Calculations on LuPd2Sn (Fm-3m) (+2.25% shear strain between [001] and [110]) with HSE06 yield a calculated band-gap energy of 0.00 eV. When unstrained LuPd2Sn (BiF3 type, Fm-3m) is measured, the band gap is 0 eV (a metal, no gap).
With HSE06, we obtain for Sc4CuRuAg4 (Cmmm) a calculated band-gap energy of 0.00 eV.
Calculations on Li3NbS3Te (No. 160) (+2% biaxial (0001) strain at constant perpendicular cell length) with TM yield a calculated band-gap energy of 2.35 eV.
Calculations on SrCu2 (No. 191) with HSE06 yield a calculated band-gap energy of 0.00 eV.
With rev-vdW-DF2, we obtain for orthorhombic yttrium indate (biaxial ε∥ = -1.5%, (001) plane) a calculated band-gap energy of 2.86 eV. In the lab, unstrained YInO3 (P63cm) shows a band gap of 3.8 eV (powder, diffuse reflectance edge).
With PBEsol, we obtain for dicalcium germanate (No. 70) (lattice fixed to that of Sr2GeO4) a calculated band-gap energy of 3.14 eV.
Calculations on Co2AlSi2 (No. 164) with OFR2 yield a calculated band-gap energy of 0.00 eV.
Calculations on rubidium hexachlorozirconate (No. 148) with BLYP yield a calculated band-gap energy of 3.55 eV.
With PBEsol, we obtain for Rb3Sc2AlSb3H3 (No. 146) a calculated band-gap energy of 1.53 eV.
Calculations on magnesium metavanadate (No. 12) (biaxial ε∥ = -2.4%, (010) plane) with HSE06 yield a calculated band-gap energy of 4.36 eV.
With GLLB-SC, we obtain for macedonite (lead titanium oxide) a calculated band-gap energy of 3.40 eV.
Calculations on AgGaSO5 (C2/c) with DD-RSH-CAM yield a calculated band-gap energy of 6.09 eV.
With r2SCAN, we obtain for WNi4 (I4/m) (+1.2% uniaxial strain along [110]) a calculated band-gap energy of 0.00 eV.
Calculations on NbPd5Zn (No. 123) with HSE06 yield a calculated band-gap energy of 0.00 eV.
Calculations on Ca2RhCuGa (No. 44) (pressure: 2 GPa) with PBEsol+DMFT yield a calculated band-gap energy of 0.00 eV.
Calculations on Ta3Ru (P4/mmm) with HSE03 yield a calculated band-gap energy of 0.00 eV.